compound  symmetry  case  theory  volume [Å³ per atom]  measured
Cs2Te3  Cmc2_1  -  DFT (LDA)  40.1  -
GeSi5N8  R-3m  biaxial ε∥ = +0.75%, (0001) plane  DFT (PBEsol)  8.7  -
InAgO  P4/mmm  -  DFT (PBEsol)  17.0  -
CuO  P42/mmc  at 8 GPa  RPBE  11.0  CuO (C2/c) at ambient pressure: volume 9.85 Å³/atom (diffraction)